First-principles data

| Compound | Symmetry | Case | Theory | Remark | VBM depth below vacuum [eV] | measured |
|---|---|---|---|---|---|---|
| hexagonal Na3Sb(0001) slab | - | film thickness 9.5 Å | DFT (PBE) | - | 2.87 | Na3Sb (P63/mmc): ionisation energy = 3.1 eV (film, effective photoemission threshold of photocathode) |
| HfSSe | Cm | freestanding sheet, 2L | DFT-LDA | - | 5.89 | - |
| NaNbO3 | R3c | (11-20) surface, 5.4 Å film | PBE0@PBE | - | 7.17 | - |
| AlGa5As6(010) slab | Cm | film thickness 18.3 Å | HSE06@PBE | - | 5.32 | - |
| YTaO4(100) slab | I-4m2 | film thickness 6.0 Å | HSE06 hybrid DFT | - | 6.62 | - |
| Sc2Sb2S3Te3 | Cm | freestanding sheet, 2L | rev-vdW-DF2 | doubtful | 5.17 | - |
| ZrSe2 | - | sheet | HSE06 hybrid DFT | - | 6.01 | - |
| Ag2HgSiTe4(100) slab | I-42m | film thickness 6.2 Å | DFT-LDA | - | 5.21 | - |
| ZnO(10-10) slab | - | film thickness 8.5 Å | DFT (PBE) | - | 5.79 | ionisation energy = 7.82 eV ((10-10) face) |
| In2GaP3(100) slab | Imm2 | film thickness 8.0 Å | HSE06@PBE | - | 5.65 | - |
| 4H-GaSe | - | freestanding sheet, 2L | PBE+D3(BJ) | - | 5.49 | GaSe (P-6m2): ionisation energy = 5.4 eV (ultraviolet photoemission in ultrahigh vacuum) |
| Ga4SeS3 | Cm | sheet, 2 layers | PBE0@PBE | doubtful | 6.74 | - |
| beta-GaAlO3(100) slab | - | film thickness 11.8 Å | DFT (PBEsol) | - | 7.18 | - |
| BiSbSeTe2 | Pm | freestanding sheet, 1 layer thick | DFT-LDA | doubtful | 5.23 | - |
| SiO2(010) slab | Pna2_1 | film thickness 14.2 Å | DFT (PBE) | - | 8.08 | SiO2 (amorphous): ionisation energy = 9.4 eV |
| Tl2VCS(11-20) slab | P-6m2 | film thickness 3.5 Å | r2SCAN meta-GGA | - | 3.71 | - |
| anti-CdCl2-type Cs2O(11-20) slab | R-3m | film thickness 8.2 Å | optB88-vdW | - | 2.40 | - |
| w-BN(11-20) slab | P6_3mc | film thickness 7.7 Å | DFT-LDA | - | 6.94 | - |
| rutile GeO2(100) slab | P4_2/mnm | film thickness 6.6 Å | DFT (PBEsol) | - | 8.49 | - |
| 1T-HfSe2 | P-3m1 | freestanding sheet, 2L | r2SCAN meta-GGA | - | 5.78 | - |
| vacancy-ordered double perovskite Cs2PtI6(111) slab | - | film thickness 13.0 Å | DFT (PBEsol) | - | 5.38 | - |
| alpha-Al2O3(0001) slab | - | film thickness 6.6 Å | PBEsol+D3(BJ) | - | 6.89 | - |
| Pb2SSe(100) slab | P4/nmm | film thickness 4.3 Å | TPSS | - | 4.76 | - |
| LiIO3 | P63 | (10-10) surface, 4.7 Å film | DFT (PBEsol) | - | 6.28 | - |
| BiSbSe3 | R3m | freestanding sheet, 2L | r²SCAN+rVV10 | doubtful | 5.47 | - |
| layered hexagonal AlN | P63/mmc | (10-10) surface, 8.6 Å film | DFT (PBEsol) | - | 4.85 | AlN (P63mc): ionisation energy = 9.5 eV (air-exposed epitaxial film, unchanged after sputter and anneal, synchrotron ARUPS) |
| KCu3S2(100) slab | C2/m | film thickness 13.2 Å | PBE+D3 | - | 3.35 | - |
| HfGeO4(100) slab | Cmmm | film thickness 12.9 Å | DFT (PBEsol) | - | 7.84 | - |
| TiSiO4(100) slab | Pmn2_1 | film thickness 8.5 Å | DFT (PBE) | - | 6.21 | - |
| SrCaSi | Pnma | (010) surface, 9.8 Å film | HSE06@PBE | - | 3.02 | - |
| NaBeAs(11-20) slab | P6_3/mmc | film thickness 3.8 Å | DFT (PBE) | - | 4.00 | - |
| WSSe | - | sheet | HSEsol | doubtful | 5.56 | - |